DFT results

Task: estimate the BEEF-vdW, with its ensemble's spread result for B2S3-I.
Answer: formation energy -0.45 eV/atom
In experiments on it, the formation enthalpy is -252.3 kJ/mol (monoclinic, 298 K).

Task: estimate the TASK result for bytízite (Cu3SbSe3) (on the r2SCAN structure).
Answer: calculated least direct gap 1.15 eV

Q: What does DFT (PBE) give for BaEr2ZnO5 (space group Pnma)?
A: The static dielectric constant is 22.2.
In the lab, it shows a static permittivity of 16.3 (ceramic, at 9.9 GHz).

Task: estimate the PBE+D3 result for hexagonal close-packed Zn (remark: the same as without the splitting, since it has no polar mode).
Answer: highest phonon at Γ with LO-TO splitting 171 cm⁻¹

Task: estimate the r2SCAN+D3, Reuss's bound, as under hydrostatic pressure result for AlFe (space group Pm-3m, #221).
Answer: bulk modulus 102 GPa
In the lab, it shows a bulk modulus of 152 GPa (B2).

Task: estimate the revPBE+D3 result for Nd3Ni13B2 (space group P6/mmm).
Answer: lattice constant a 4.957 Å and lattice constant c 10.802 Å
Experimentally, it has a = 5.005, c = 10.904 Å (hexagonal, X-ray diffraction).

Q: What does DFT (PBEsol) give for Sr2AlNbO6 (space group Fm-3m)?
A: The volume is 11.7 Å³/atom.

Q: What does B3LYP give for Ir2EuSi2 (space group I4/mmm, #139)?
A: The spin moment of Eu is 6.86 μB.

Task: estimate the LC-ωPBE result for Cu2BaGeS4 (space group P3_121, #152) (on the r2SCAN structure).
Answer: calculated band gap 7.16 eV
In the lab, Cu2BaGeS4 (P3121) shows a band gap of 2.49 eV (UV-vis diffuse reflectance).

Q: What does revPBE give for TiP-type MoC?
A: The lattice constant a is 3.021 Å and the lattice constant c is 10.725 Å.
In the lab, MoC (P63/mmc) shows a = 2.932, c = 10.97 Å (γ′, hexagonal, x-ray diffraction).

Task: estimate the LAK result for B1 RbF.
Answer: TO phonon at Γ 172 cm⁻¹
Experiment gives it a zone-centre TO phonon of 154 cm⁻¹ (table mostly at 300 K).

Q: What does r2SCAN meta-GGA give for B19 PtTi?
A: The lattice constant a is 4.594 Å, the lattice constant b is 2.774 Å and the lattice constant c is 4.854 Å.
When it is measured, a = 4.59 Å (powder, X-ray diffraction, on the paper's own axes).

Q: What does PBE0 give for ilmenite TiMgO3?
A: The static dielectric constant is 18.0.
Experimentally, TiMgO3 (R-3) has a static permittivity of 16.5 (ceramic, at microwave frequency, slow cooled).

Q: What does vdW-DF2 give for CsSbS2 (space group P2_1/c, #14)?
A: The volume is 36.7 Å³/atom.
In experiments on it, the volume is 32.64 Å³/atom (diffraction).

Q: What does r2SCAN0 give for Fe2SrAs2 (space group I4/mmm, #139)?
A: The calculated least direct gap is 1.56 eV.

Q: What does vdW-DF2 give for half-Heusler BiPdLa?
A: The isotropic shear modulus is 23.3 GPa, the isotropic Young's modulus is 61.6 GPa, the isotropic Poisson's ratio is 0.320, the elastic constant C11 is 92.0 GPa, the elastic constant C12 is 39.5 GPa and the elastic constant C13 is 39.5 GPa.
In the lab, it shows a Young's modulus of 83 GPa (half-Heusler, polycrystal, spark plasma sintered, PEM).

Q: What does r2SCAN-L give for B2 HfRu (space group Pm-3m)?
A: The net magnetic moment is 0.00 μB/atom.

Q: What does r2SCAN+D3 give for C15 Fe2Lu (space group Fd-3m, #227)?
A: The spin moment of Lu is 0.46 μB and the spin moment of Fe is 2.47 μB.
Measurements on Fe2Lu (Fd-3m) find an ordered moment of 1.7 μB (for Fe, by neutron diffraction).

Q: What does RPBE give for L12 Al3Li?
A: The elastic constant C33 is 126 GPa, the elastic constant C44 is 37.7 GPa and the elastic constant C66 is 37.7 GPa.

Q: What does BEEF-vdW give for beta-FeNaO2?
A: The lattice constant a is 5.766 Å, the lattice constant b is 7.115 Å and the lattice constant c is 5.467 Å.
In experiments on it, a = 5.672, b = 7.136, c = 5.377 Å (diffraction, on the paper's own axes).

Task: estimate the AM05 result for Heusler Co2FeGe (space group Fm-3m).
Answer: net magnetic moment 1.34 μB/atom
When it is measured, the saturation moment per atom is 1.43 μB (L2_1).

Q: What does r2SCAN+rVV10 give for hcp Hf?
A: The cohesive energy is 6.69 eV per atom.
When it is measured, the cohesive energy is 607 kJ/mol (atomization enthalpy at 298 K).

Task: estimate the BLYP result for orthorhombic PdSe2 (remark: it relaxed far from the starting structure).
Answer: highest phonon at Γ with LO-TO splitting 238 cm⁻¹

Task: estimate the PBE0 result for B1 SrSe.
Answer: lattice constant a 6.268 Å
Experiment gives it a = 6.24 Å (NaCl type).